Relaxed structures from a DFT study of Cl on S's site in Sb2S3 (Pnma)

They can include metastable forms and reference structures, such as a clean host or a free molecule. Learned potentials proposed many of the starting structures, and made any amorphous part.

A periodic cell (ClS71Sb48, charge -1), relaxed in r2SCAN+rVV10:
120
Lattice="0 11.4668 -11.2231 0 -11.4668 -11.2231 -11.522 0 -11.2231" pbc="T T T"
S -11.489 -0.52 -29.865
Sb -11.356 3.178 -29.843
Sb -9.565 -1.179 -28.104
Cl -11.314 1.357 -27.067
S -7.627 1.458 -26.941
S -11.519 -2.284 -26.321
S -7.668 -2.294 -26.316
Sb -9.515 2.548 -25.668
S -9.602 -5.211 -25.56
S -9.558 6.26 -25.584
S -9.682 0.496 -24.231
S -5.729 0.507 -24.206
Sb -9.599 -3.187 -24.043
Sb -5.74 -3.183 -24.024
S -7.742 3.369 -23.575
S -11.461 -7.989 -23.404
S -7.677 -4.292 -22.782
S -11.482 7.162 -22.794
S -7.657 7.188 -22.779
Sb -11.43 -10.312 -22.572
Sb -7.761 1.154 -22.481
Sb -3.839 1.172 -22.494
Sb -9.443 -6.865 -21.679
Sb -9.68 4.54 -21.695
Sb -5.789 4.598 -21.635
S -9.585 -1.46 -21.413
S -5.743 -1.476 -21.42
S -1.887 -1.477 -21.432
S -9.577 10.019 -21.413
S -5.776 2.274 -20.777
S -9.559 2.295 -20.676
S -1.915 2.333 -20.672
S -9.604 -9.076 -20.559
Sb -7.674 -2.581 -20.173
Sb -3.809 -2.572 -20.155
Sb -11.504 -2.545 -20.111
Sb -11.482 8.92 -20.149
Sb -7.667 8.912 -20.132
S -3.891 5.232 -19.991
S -7.651 -6.19 -19.865
S -3.804 -6.216 -19.878
S -11.456 5.247 -19.919
S -7.626 5.206 -19.916
S -7.661 -0.551 -18.656
S -3.806 -0.538 -18.663
S -11.505 -0.507 -18.632
Sb -3.819 3.133 -18.641
S -7.656 10.949 -18.618
Sb -7.616 -8.257 -18.432
Sb -7.765 3.097 -18.422
S -9.572 -3.452 -17.861
S -5.729 -3.443 -17.87
S -1.899 -3.43 -17.862
S -9.59 8.014 -17.852
S -5.755 8.039 -17.848
S -2.047 4.317 -17.254
S -9.594 -7.204 -17.156
S -9.577 4.3 -17.168
S -5.731 4.305 -17.224
S -5.71 -7.172 -17.104
S -1.877 -7.182 -17.145
Sb -5.722 -1.173 -16.88
Sb -1.893 -1.167 -16.888
Sb -9.513 -1.125 -16.872
Sb -5.723 10.299 -16.862
Sb -11.44 -4.554 -16.142
Sb -7.65 -4.558 -16.132
Sb -3.841 -4.562 -16.077
Sb -0.018 -4.554 -16.075
Sb -7.702 6.913 -16.096
Sb -3.822 6.916 -16.081
S -7.866 1.371 -16.021
S -3.88 1.378 -15.955
S -3.785 -10.043 -15.757
S -11.497 -2.313 -15.105
S -7.648 -2.279 -15.143
S -3.823 -2.272 -15.126
S -3.82 9.18 -15.086
Sb -5.398 3.096 -14.989
Sb -2.488 3.231 -14.974
Sb -9.552 2.527 -14.743
Sb -5.701 -8.919 -14.487
Sb -1.881 -8.921 -14.549
S -1.895 6.262 -14.363
S -5.742 -5.174 -14.333
S -1.92 -5.184 -14.316
S -5.76 6.268 -14.341
S -1.831 -10.955 -13.004
S -9.528 0.553 -13.032
S -5.718 0.622 -13.017
S -1.989 0.592 -13.012
Sb -9.578 -3.188 -12.827
Sb -5.743 -3.15 -12.788
Sb -1.911 -3.144 -12.786
Sb -1.889 8.277 -12.808
S -3.788 -8.049 -12.261
S -0.015 3.47 -12.175
S -7.669 3.517 -12.127
S -3.832 3.471 -12.051
S 0 -4.28 -11.551
S -3.817 7.165 -11.562
S -3.837 -4.267 -11.542
Sb -3.833 1.062 -11.37
Sb -0.182 1.145 -11.32
Sb -7.509 1.172 -11.342
Sb -1.822 -6.924 -10.553
Sb -1.949 4.545 -10.474
Sb -5.701 4.568 -10.421
S -5.75 -1.461 -10.154
S -1.91 -1.477 -10.152
S -5.778 2.342 -9.368
S -1.869 2.333 -9.382
Sb -3.829 -2.554 -8.878
S -0.053 -6.203 -8.697
S -3.818 -0.518 -7.381
Sb -0.022 3.189 -7.263
Sb -3.825 3.205 -7.206
S -1.892 -3.439 -6.638
Sb -1.858 -1.175 -5.643
S -0.018 1.408 -4.604

A periodic cell (ClS71Sb48, atomic moments summing to 0.5 μB), relaxed in r2SCAN+rVV10:
120
Lattice="0 11.4668 -11.2231 0 -11.4668 -11.2231 -11.522 0 -11.2231" pbc="T T T"
S -11.504 -0.537 -29.838
Sb -9.587 -1.212 -28.114
Cl -11.166 1.299 -27.155
S -7.61 1.47 -26.948
S -7.666 -2.325 -26.294
Sb -9.458 2.563 -25.625
S -9.617 -5.224 -25.547
S -9.597 6.253 -25.545
S -9.677 0.498 -24.227
S -5.722 0.508 -24.21
Sb -9.611 -3.198 -24.038
Sb -5.774 -3.209 -24.044
S -7.735 3.385 -23.571
S -7.697 -4.288 -22.761
S -11.513 7.171 -22.763
S -7.674 7.188 -22.763
Sb -7.718 1.16 -22.478
Sb -3.859 1.157 -22.466
Sb -9.677 4.56 -21.709
Sb -9.564 -6.857 -21.647
Sb -5.753 4.587 -21.618
S -1.913 -1.455 -21.39
S -9.612 -1.43 -21.401
S -5.768 -1.44 -21.394
S -9.6 10.016 -21.392
S -9.617 2.283 -20.753
S -5.832 2.278 -20.753
S -1.939 2.325 -20.667
S -9.629 -9.119 -20.638
Sb -7.69 -2.53 -20.137
Sb -3.844 -2.537 -20.133
Sb -11.513 8.909 -20.122
Sb -7.672 8.928 -20.133
S -7.729 -6.203 -19.856
S -3.835 -6.222 -19.875
S -11.495 5.212 -19.929
S -7.701 5.223 -19.932
S -3.906 5.218 -19.931
S -7.695 -0.517 -18.609
S -3.84 -0.516 -18.611
S -7.663 10.949 -18.615
Sb -0.006 3.252 -18.483
Sb -7.712 -8.241 -18.382
Sb -7.717 3.203 -18.434
Sb -3.891 3.169 -18.407
S -9.587 7.977 -17.862
S -9.611 -3.444 -17.84
S -5.771 -3.444 -17.85
S -1.924 -3.431 -17.845
S -5.762 8.013 -17.832
S -2.009 4.263 -17.155
S -9.658 -7.161 -17.111
S -5.757 -7.175 -17.113
S -1.898 -7.176 -17.136
S -9.609 4.282 -17.132
S -5.808 4.274 -17.131
Sb -5.771 -1.179 -16.868
Sb -1.927 -1.175 -16.864
Sb -9.612 -1.179 -16.849
Sb -5.753 10.275 -16.85
Sb -11.512 -4.579 -16.081
Sb -7.688 -4.57 -16.086
Sb -3.851 -4.56 -16.078
Sb -0.001 -4.566 -16.08
Sb -7.677 6.886 -16.073
Sb -3.83 6.883 -16.062
S -3.802 -10.039 -15.782
S -7.743 1.418 -15.764
S -3.969 1.423 -15.81
S -7.685 -2.297 -15.103
S -3.843 -2.284 -15.11
S -0.001 -2.299 -15.095
S -3.84 9.154 -15.081
Sb -5.834 2.553 -14.578
Sb -5.699 -8.917 -14.495
Sb -1.912 -8.933 -14.502
Sb -9.63 2.543 -14.502
Sb -2.197 2.666 -14.549
S -5.761 -5.2 -14.328
S -1.931 -5.209 -14.325
S -5.755 6.226 -14.313
S -1.917 6.237 -14.318
S -1.908 -10.945 -12.963
S -2.049 0.628 -13.004
S -9.61 0.552 -12.937
S -5.797 0.575 -12.947
Sb -9.6 -3.189 -12.802
Sb -5.764 -3.181 -12.801
Sb -1.933 -3.186 -12.815
Sb -1.926 8.26 -12.799
S -3.826 -8.028 -12.196
S -0.012 -8.007 -12.185
S -0.053 3.479 -12.225
S -7.706 3.489 -12.149
S -3.92 3.514 -12.092
S -3.85 -4.281 -11.537
S -0.02 -4.274 -11.543
S -3.843 7.175 -11.524
Sb -0.09 1.198 -11.278
Sb -0.018 -10.273 -11.192
Sb -7.69 1.212 -11.194
Sb -3.891 1.204 -11.182
Sb -1.915 -6.907 -10.494
Sb -5.751 4.609 -10.394
Sb -1.963 4.581 -10.449
S -5.754 -1.44 -10.176
S -1.932 -1.423 -10.177
S -1.932 2.317 -9.45
S -5.809 2.35 -9.371
Sb -3.837 -2.536 -8.911
Sb -0.011 -2.521 -8.916
S -0.046 -6.187 -8.69
S -3.844 -0.523 -7.377
S -0.013 -0.514 -7.378
Sb -3.853 3.199 -7.165
Sb -0.008 3.192 -7.182
S -1.923 -3.454 -6.617
Sb -1.924 -1.192 -5.629
S 0.001 1.428 -4.534
S 0 -2.308 -3.869

A periodic cell (ClS35Sb24, charge -1), relaxed in r2SCAN+rVV10 with forces of up to 0.13 eV/Å left:
60
Lattice="0 0 -11.2231 0 -11.4668 0 -11.522 0 0" pbc="T T T"
Sb -9.597 -6.898 -10.457
Sb -1.932 -6.846 -10.423
Sb -5.799 -6.835 -10.316
S -5.771 -1.493 -10.211
S -1.923 -1.472 -10.22
S -9.604 -1.449 -10.223
S -9.619 -9.149 -9.45
S -5.847 -9.121 -9.384
S -1.849 -9.074 -9.335
Sb -7.693 -2.598 -8.978
Sb -3.831 -2.609 -8.974
Sb -11.511 -2.547 -8.958
S -11.471 -6.174 -8.606
S -7.716 -6.235 -8.574
S -3.883 -6.199 -8.626
S -3.822 -0.601 -7.454
S -7.66 -0.578 -7.441
S -11.503 -0.542 -7.431
Sb -3.828 -8.334 -7.289
Sb -11.493 -8.247 -7.288
Sb -7.732 -8.338 -7.127
S -9.577 -3.483 -6.652
S -5.744 -3.489 -6.674
S -1.887 -3.486 -6.673
S -5.699 -7.231 -5.891
S -1.973 -7.227 -5.93
S -9.6 -7.195 -5.829
Sb -9.525 -1.168 -5.677
Sb -5.723 -1.222 -5.685
Sb -1.898 -1.228 -5.693
Sb -11.443 -4.573 -4.917
Sb -7.666 -4.582 -4.93
Sb -3.801 -4.61 -4.889
S -3.865 -10.199 -4.775
S -7.808 -10.127 -4.686
Cl -11.392 -10.182 -4.596
S -11.512 -2.321 -3.905
S -7.646 -2.313 -3.926
S -3.819 -2.328 -3.929
Sb -5.399 -8.674 -3.549
Sb -9.486 -8.977 -3.405
Sb -2.446 -8.588 -3.442
S -9.568 -5.201 -3.146
S -5.736 -5.217 -3.147
S -1.891 -5.217 -3.143
S -9.624 -10.933 -1.767
S -2.076 -10.747 -1.782
S -5.666 -10.803 -1.744
Sb -9.57 -3.175 -1.632
Sb -5.727 -3.197 -1.624
Sb -1.881 -3.19 -1.628
S -7.727 -7.953 -1.01
S -0.024 -7.891 -0.946
S -3.831 -7.903 -0.687
S -11.479 -4.295 -0.371
S -7.653 -4.295 -0.368
S -3.803 -4.309 -0.367
Sb -7.653 -10.229 -0.095
Sb -0.092 -10.197 -0.121
Sb -3.885 -10.285 -0.002

A periodic cell (ClS35Sb24, charge -1), relaxed in r2SCAN+rVV10 with forces of up to 0.12 eV/Å left:
60
Lattice="0 0 -11.2231 0 -11.4668 0 -11.522 0 0" pbc="T T T"
Sb -11.458 -10.288 -11.158
Sb -9.477 -6.853 -10.325
Sb -5.703 -6.894 -10.342
Sb -2.005 -6.854 -10.332
S -9.661 -1.507 -10.262
S -1.981 -1.522 -10.253
S -5.831 -1.494 -10.246
S -5.69 -9.231 -9.46
S -1.894 -9.145 -9.407
S -9.517 -9.122 -9.328
Sb -0.053 -2.654 -9.041
Sb -7.726 -2.592 -8.979
Sb -3.915 -2.638 -9.003
S -7.589 -6.278 -8.556
S -3.828 -6.291 -8.586
S -11.496 -6.166 -8.633
S -0.042 -0.668 -7.504
S -7.735 -0.572 -7.453
S -3.887 -0.611 -7.484
Sb -11.502 -8.235 -7.309
Sb -7.683 -8.376 -7.042
Sb -3.815 -8.458 -6.946
S -1.971 -3.63 -6.754
S -9.621 -3.5 -6.678
S -5.791 -3.482 -6.687
S -9.598 -7.24 -5.88
S -5.712 -7.194 -5.85
S -1.85 -7.241 -5.856
Sb -1.951 -1.36 -5.78
Sb -9.607 -1.229 -5.714
Sb -5.739 -1.166 -5.684
Cl -0.552 -10.351 -5.067
Sb -7.736 -4.585 -4.956
Sb -3.941 -4.624 -4.955
Sb -0.07 -4.638 -4.928
S -4.092 -10.117 -4.716
S -7.857 -9.971 -4.522
S -0.058 -2.366 -3.954
S -3.903 -2.358 -3.945
S -7.734 -2.327 -3.946
Sb -5.84 -8.949 -3.464
Sb -1.339 -8.816 -3.254
S -1.959 -5.254 -3.181
S -9.632 -5.241 -3.176
S -5.811 -5.243 -3.168
Sb -9.8 -8.633 -2.988
S -5.744 -10.916 -1.754
S -9.647 -10.818 -1.76
S -1.707 -10.849 -1.78
Sb -9.608 -3.226 -1.652
Sb -5.777 -3.234 -1.668
Sb -1.923 -3.231 -1.675
S -7.62 -7.933 -0.853
S -3.782 -7.924 -0.932
S -11.416 -7.947 -0.783
S -7.693 -4.349 -0.383
S -3.85 -4.332 -0.397
S -0.005 -4.347 -0.415
Sb -3.802 -10.201 -0.056
Sb -7.592 -10.235 -0.005

A periodic cell (ClS35Sb24, charge +1), relaxed in HSE06:
60
Lattice="0 0 -11.2231 0 -11.4668 0 -11.522 0 0" pbc="T T T"
Sb -0.001 -10.292 -11.188
Sb -9.622 -6.914 -10.498
Sb -1.893 -6.919 -10.517
Sb -5.749 -6.824 -10.336
S -9.61 -1.435 -10.18
S -5.777 -1.418 -10.173
S -1.932 -1.432 -10.178
S -5.768 -9.171 -9.637
S -9.568 -9.154 -9.517
S -1.937 -9.149 -9.515
Sb -7.692 -2.497 -8.921
Sb -3.847 -2.493 -8.919
Sb -0.009 -2.496 -8.912
S -11.512 -6.256 -8.791
S -7.638 -6.277 -8.726
S -3.87 -6.281 -8.735
S -7.685 -0.543 -7.356
S -3.843 -0.54 -7.359
S 0 -0.541 -7.371
Sb -11.496 -8.244 -7.291
Sb -7.659 -8.274 -7.145
Sb -3.815 -8.281 -7.149
S -9.596 -3.44 -6.619
S -5.75 -3.433 -6.612
S -1.909 -3.444 -6.627
S -9.584 -7.175 -6.01
S -1.894 -7.178 -6.015
S -5.73 -7.175 -5.927
Sb -9.601 -1.205 -5.643
Sb -5.766 -1.202 -5.625
Sb -1.927 -1.209 -5.645
Sb -11.498 -4.559 -4.88
Sb -7.651 -4.549 -4.88
Sb -3.827 -4.55 -4.881
Cl -0.056 -10.043 -4.563
S -7.682 -9.955 -4.52
S -3.85 -9.957 -4.529
S -11.516 -2.335 -3.887
S -7.678 -2.314 -3.895
S -3.83 -2.316 -3.893
Sb -5.765 -8.907 -3.31
Sb -9.438 -8.884 -3.059
Sb -2.075 -8.892 -3.094
S -9.575 -5.218 -3.148
S -5.745 -5.197 -3.147
S -1.911 -5.218 -3.148
S -9.645 -10.966 -1.764
S -1.881 -10.953 -1.76
S -5.755 -10.93 -1.791
Sb -9.577 -3.249 -1.61
Sb -5.737 -3.229 -1.61
Sb -1.896 -3.249 -1.616
S -7.769 -8.113 -1.158
S -3.756 -8.102 -1.131
S -11.514 -8.035 -0.964
S -11.494 -4.31 -0.343
S -7.65 -4.288 -0.335
S -3.82 -4.287 -0.338
Sb -7.656 -10.336 -0.056
Sb -3.862 -10.325 -0.051

A periodic cell (ClS35Sb24, net moment 1 μB), relaxed in HSE06:
60
Lattice="0 0 -11.2231 0 -11.4668 0 -11.522 0 0" pbc="T T T"
Sb -3.893 -10.268 -11.202
Sb -9.626 -6.907 -10.477
Sb -1.934 -6.911 -10.504
Sb -5.727 -6.869 -10.394
S -9.598 -1.458 -10.181
S -5.76 -1.45 -10.177
S -1.914 -1.448 -10.17
S -9.621 -9.138 -9.483
S -5.857 -9.139 -9.483
S -1.926 -9.13 -9.474
Sb -11.515 -2.538 -8.93
Sb -7.676 -2.535 -8.939
Sb -3.834 -2.528 -8.93
S -3.875 -6.26 -8.717
S -7.703 -6.242 -8.703
S -0.003 -6.231 -8.747
S -11.493 -0.583 -7.385
S -7.66 -0.569 -7.391
S -3.826 -0.569 -7.375
Sb -11.483 -8.212 -7.271
Sb -3.851 -8.264 -7.179
Sb -7.696 -8.222 -7.206
S -9.568 -3.504 -6.638
S -5.738 -3.459 -6.624
S -1.892 -3.451 -6.626
S -1.939 -7.209 -5.957
S -9.621 -7.162 -5.942
S -5.75 -7.186 -5.926
Sb -9.576 -1.249 -5.677
Sb -5.75 -1.222 -5.651
Sb -1.909 -1.219 -5.651
Sb -11.457 -4.569 -4.887
Sb -7.623 -4.571 -4.889
Sb -3.791 -4.577 -4.862
Cl -11.125 -10.185 -4.723
S -3.917 -10.045 -4.579
S -7.652 -9.997 -4.498
S -11.5 -2.332 -3.908
S -7.639 -2.34 -3.897
S -3.81 -2.322 -3.906
Sb -5.748 -8.931 -3.312
Sb -2.155 -8.834 -3.325
Sb -9.478 -8.949 -3.169
S -9.564 -5.202 -3.147
S -5.714 -5.204 -3.136
S -1.891 -5.203 -3.137
S -2.011 -10.822 -1.753
S -9.655 -10.952 -1.735
S -5.758 -10.897 -1.72
Sb -9.564 -3.223 -1.619
Sb -5.727 -3.222 -1.62
Sb -1.882 -3.223 -1.622
S -7.761 -8.072 -1.079
S -0.033 -7.988 -0.977
S -3.891 -7.991 -0.885
S -11.483 -4.29 -0.361
S -7.646 -4.283 -0.357
S -3.803 -4.278 -0.345
Sb -7.715 -10.276 -0.004
Sb -0.108 -10.247 -0.038

A periodic cell (ClS35Sb24, charge -1), relaxed in HSE06 with forces of up to 0.14 eV/Å left:
60
Lattice="0 0 -11.2231 0 -11.4668 0 -11.522 0 0" pbc="T T T"
Sb -9.594 -6.955 -10.459
Sb -1.9 -6.976 -10.513
Sb -5.782 -6.95 -10.42
S -9.619 -1.497 -10.14
S -5.79 -1.531 -10.111
S -1.937 -1.543 -10.123
S -5.804 -9.179 -9.43
S -1.878 -9.125 -9.352
S -9.603 -9.09 -9.252
Sb -7.715 -2.601 -8.889
Sb -3.856 -2.61 -8.859
Sb 0.001 -2.57 -8.87
S -7.633 -6.266 -8.654
S -3.874 -6.272 -8.726
S -0.018 -6.216 -8.664
Sb -11.4 -8.28 -7.391
Sb -3.81 -8.324 -7.381
S -11.52 -0.577 -7.37
S -7.674 -0.6 -7.369
S -3.827 -0.61 -7.371
Sb -7.734 -8.329 -7.24
S -9.592 -3.459 -6.569
S -1.902 -3.453 -6.587
S -5.758 -3.448 -6.59
S -5.688 -7.153 -5.962
S -2.026 -7.155 -5.98
S -9.575 -7.22 -5.927
Sb -9.501 -1.158 -5.61
Sb -5.719 -1.208 -5.603
Sb -1.881 -1.211 -5.64
Sb -11.476 -4.539 -4.863
Sb -7.696 -4.547 -4.888
Sb -3.84 -4.558 -4.816
S -7.777 -10.131 -4.676
Cl -11.423 -10.123 -4.577
S -3.862 -10.101 -4.624
S -7.667 -2.301 -3.9
S -3.842 -2.296 -3.869
S -0.005 -2.323 -3.851
Sb -5.38 -8.381 -3.758
Sb -2.529 -8.197 -3.698
Sb -9.477 -9.053 -3.425
S -9.579 -5.191 -3.126
S -5.767 -5.16 -3.111
S -1.911 -5.157 -3.109
S -9.614 -10.981 -1.781
S -5.72 -10.877 -1.724
S -1.924 -10.935 -1.737
Sb -9.582 -3.216 -1.582
Sb -5.74 -3.198 -1.535
Sb -1.894 -3.172 -1.541
S -11.492 -8.02 -0.887
S -7.763 -8.044 -0.917
S -3.804 -8.061 -0.823
S -11.495 -4.301 -0.343
S -7.666 -4.308 -0.326
S -3.824 -4.301 -0.322
Sb -0.084 -10.365 -0.175
Sb -3.813 -10.414 -0.129
Sb -7.543 -10.34 -0.111

A periodic cell (ClS35Sb24, charge +1), relaxed in DD-RSH-CAM with forces of up to 0.11 eV/Å left:
60
Lattice="0 0 -11.2231 0 -11.4668 0 -11.522 0 0" pbc="T T T"
Sb -0.007 -10.298 -11.182
Sb -9.622 -6.904 -10.5
Sb -1.893 -6.914 -10.517
Sb -5.748 -6.819 -10.346
S -9.611 -1.434 -10.186
S -5.776 -1.418 -10.178
S -1.935 -1.435 -10.185
S -5.767 -9.168 -9.63
S -9.564 -9.152 -9.519
S -1.942 -9.148 -9.512
Sb -7.692 -2.499 -8.927
Sb -3.848 -2.495 -8.922
Sb -0.011 -2.496 -8.917
S -11.513 -6.246 -8.786
S -7.638 -6.28 -8.725
S -3.869 -6.282 -8.733
S -7.684 -0.543 -7.36
S -3.841 -0.537 -7.363
S -0.002 -0.539 -7.374
Sb -11.497 -8.24 -7.297
Sb -7.663 -8.272 -7.134
Sb -3.808 -8.282 -7.14
S -9.597 -3.439 -6.617
S -5.749 -3.431 -6.61
S -1.908 -3.443 -6.627
S -9.592 -7.175 -6.003
S -1.889 -7.179 -6.005
S -5.726 -7.177 -5.921
Sb -9.601 -1.196 -5.642
Sb -5.765 -1.192 -5.626
Sb -1.929 -1.203 -5.644
Sb -11.501 -4.566 -4.88
Sb -7.65 -4.562 -4.883
Sb -3.823 -4.557 -4.883
Cl -0.057 -10.041 -4.559
S -7.682 -9.959 -4.528
S -3.852 -9.957 -4.536
S -11.516 -2.336 -3.888
S -7.676 -2.321 -3.896
S -3.832 -2.319 -3.892
Sb -5.769 -8.909 -3.311
Sb -9.441 -8.885 -3.068
Sb -2.074 -8.895 -3.097
S -9.576 -5.22 -3.146
S -5.742 -5.197 -3.144
S -1.911 -5.225 -3.144
S -9.646 -10.965 -1.763
S -1.883 -10.958 -1.762
S -5.752 -10.935 -1.794
Sb -9.582 -3.252 -1.607
Sb -5.733 -3.231 -1.604
Sb -1.892 -3.249 -1.618
S -7.77 -8.108 -1.157
S -3.759 -8.096 -1.13
S -11.513 -8.041 -0.971
S -11.496 -4.308 -0.337
S -7.651 -4.286 -0.332
S -3.813 -4.285 -0.333
Sb -7.652 -10.338 -0.058
Sb -3.86 -10.325 -0.051

A periodic cell (ClS35Sb24, net moment 1 μB), relaxed in DD-RSH-CAM:
60
Lattice="0 0 -11.2231 0 -11.4668 0 -11.522 0 0" pbc="T T T"
Sb -3.893 -10.269 -11.203
Sb -9.625 -6.905 -10.48
Sb -1.934 -6.908 -10.505
Sb -5.726 -6.867 -10.397
S -9.599 -1.456 -10.185
S -5.761 -1.448 -10.18
S -1.915 -1.446 -10.173
S -9.62 -9.139 -9.483
S -5.855 -9.141 -9.484
S -1.927 -9.131 -9.474
Sb -11.516 -2.54 -8.931
Sb -7.676 -2.538 -8.941
Sb -3.835 -2.531 -8.932
S -3.874 -6.257 -8.714
S -7.7 -6.241 -8.703
S -0.004 -6.228 -8.746
S -11.494 -0.58 -7.385
S -7.66 -0.568 -7.393
S -3.826 -0.568 -7.376
Sb -11.483 -8.213 -7.272
Sb -3.849 -8.267 -7.176
Sb -7.694 -8.225 -7.205
S -9.568 -3.504 -6.638
S -5.738 -3.461 -6.624
S -1.892 -3.454 -6.626
S -9.622 -7.161 -5.94
S -5.748 -7.185 -5.921
S -1.939 -7.212 -5.947
Sb -9.576 -1.245 -5.675
Sb -5.75 -1.22 -5.649
Sb -1.909 -1.218 -5.65
Sb -11.457 -4.571 -4.888
Sb -7.623 -4.572 -4.889
Sb -3.791 -4.581 -4.863
Cl -11.141 -10.182 -4.718
S -3.912 -10.046 -4.579
S -7.658 -9.999 -4.503
S -11.5 -2.33 -3.907
S -7.638 -2.338 -3.896
S -3.81 -2.322 -3.904
Sb -5.751 -8.93 -3.316
Sb -2.154 -8.828 -3.319
Sb -9.484 -8.948 -3.17
S -9.563 -5.203 -3.146
S -5.714 -5.206 -3.134
S -1.89 -5.205 -3.135
S -2.008 -10.826 -1.756
S -9.655 -10.956 -1.736
S -5.759 -10.901 -1.723
Sb -9.563 -3.22 -1.617
Sb -5.726 -3.219 -1.62
Sb -1.881 -3.22 -1.622
S -7.761 -8.069 -1.082
S -0.032 -7.988 -0.978
S -3.887 -7.992 -0.897
S -11.482 -4.291 -0.358
S -7.645 -4.285 -0.353
S -3.802 -4.278 -0.341
Sb -7.715 -10.277 -0.005
Sb -0.106 -10.25 -0.035

A periodic cell (ClS35Sb24, charge -1), relaxed in DD-RSH-CAM:
60
Lattice="0 0 -11.2231 0 -11.4668 0 -11.522 0 0" pbc="T T T"
Sb -1.907 -6.965 -10.501
Sb -9.588 -6.949 -10.45
Sb -5.777 -6.944 -10.418
S -9.619 -1.495 -10.147
S -5.791 -1.532 -10.12
S -1.94 -1.543 -10.132
S -5.803 -9.176 -9.425
S -1.874 -9.127 -9.355
S -9.6 -9.095 -9.26
Sb -7.716 -2.603 -8.894
Sb -3.857 -2.613 -8.865
Sb 0 -2.569 -8.876
S -3.872 -6.262 -8.719
S -0.019 -6.214 -8.663
S -7.631 -6.261 -8.649
Sb -11.407 -8.283 -7.382
Sb -3.81 -8.32 -7.376
S -11.518 -0.577 -7.374
S -7.675 -0.6 -7.376
S -3.829 -0.609 -7.373
Sb -7.733 -8.329 -7.241
S -9.592 -3.461 -6.574
S -1.903 -3.453 -6.589
S -5.757 -3.446 -6.592
S -5.684 -7.163 -5.959
S -2.018 -7.163 -5.975
S -9.576 -7.224 -5.919
Sb -9.503 -1.161 -5.611
Sb -5.725 -1.2 -5.603
Sb -1.883 -1.205 -5.638
Sb -7.694 -4.553 -4.89
Sb -11.478 -4.546 -4.864
Sb -3.839 -4.57 -4.822
S -7.788 -10.134 -4.686
Cl -11.413 -10.129 -4.571
S -3.861 -10.095 -4.627
S -7.666 -2.301 -3.898
S -3.842 -2.302 -3.872
Sb -5.406 -8.398 -3.758
S -0.006 -2.323 -3.849
Sb -2.509 -8.206 -3.696
Sb -9.477 -9.043 -3.425
S -9.578 -5.191 -3.124
S -5.767 -5.168 -3.112
S -1.911 -5.164 -3.108
S -9.608 -10.986 -1.784
S -5.714 -10.863 -1.727
S -1.933 -10.922 -1.738
Sb -9.581 -3.213 -1.582
Sb -5.739 -3.202 -1.539
Sb -1.893 -3.175 -1.541
S -11.491 -8.012 -0.883
S -7.755 -8.033 -0.918
S -3.806 -8.06 -0.835
S -11.493 -4.301 -0.338
S -7.665 -4.307 -0.321
S -3.823 -4.3 -0.317
Sb -0.083 -10.363 -0.172
Sb -3.815 -10.418 -0.112
Sb -7.554 -10.338 -0.115
